compound, symmetry, theory, mean atomic volume [Å3/atom], experiment
CdAl4Sb4S, R3m, r2SCAN+rVV10, 28.4, -
Ag2PbO2, C2/c, r²SCAN, 17.7, volume = 17.34 Å³/atom (diffraction)
La2ZnMnO6, C2/m, r2SCAN+U, 11.8, -
Sr5(BO3)3Br, C222_1, r²SCAN, 15.0, volume = 14.71 Å³/atom (diffraction)
CdSc2S4, Fd-3m, r²SCAN, 22.3, -
lithium hexafluorostannate, P4_2/mnm, r²SCAN, 11.2, -
Cu3TaTe2Se2, Cmm2, r2SCAN+rVV10, 23.9, -
Ag3VTe4, P-43m, r2SCAN+rVV10, 31.5, -
Ba3Ir2H12, P-3m1, r²SCAN, 13.6, -
SrAu2O2, I41/amd, r²SCAN, 17.5, -
Sr4BiAsO, I4mm, r2SCAN+rVV10, 29.5, -
CdIn2Se4, I-42m, r2SCAN+rVV10, 28.4, -